Al13C2 (R-3m); PET-MAD-S 1.6 (machine-learned potential); volume per atom 20.8 Å³ per atom
Ba2Pd3O5 (Cmmm); PET-OMat-S (machine-learned potential) (remark: without LO-TO splitting); ω_max(Γ) 552 cm-1
LaCe2Fe3Ge9 (Fmm2), +1.5% biaxial strain in the (001) plane; r²SCAN; maximum first-shell Ge–neighbour separation r_max 2.354 Å; εzz (z normal to the (001) plane) -1.190 %
Cs2KRbMg2Cd2Sb4 (Fmm2), -1.2% uniaxial strain along [100]; HSE; volume per atom 35.4 Å³ per atom
PbFCl-type LaSF, +1% biaxial strain in the (001) plane; GW (G0W0@PBE); computed E_gap 2.78 eV [lab value: unstrained LaSF (P4/nmm): optical gap = 2.8 eV (at an unstated temperature)]
MgTe (F-43m), -4.5% uniaxial strain along [111], other dimensions held; revPBE0; computed E_gap 4.00 eV [lab value: unstrained MgTe (F-43m): band gap = 3.5 eV (quoted in the Experimental column of Table 1)]
Hf2InSi2 (Immm); SCAN (remark: doubtful: it includes the strain energy of another functional's geometry); formation enthalpy -0.40 eV/atom
GeClF3 (Cmc21), at 3 GPa; optB88-vdW (remark: doubtful); direction-averaged hole mass mh (harmonic mean) 2.960 m_0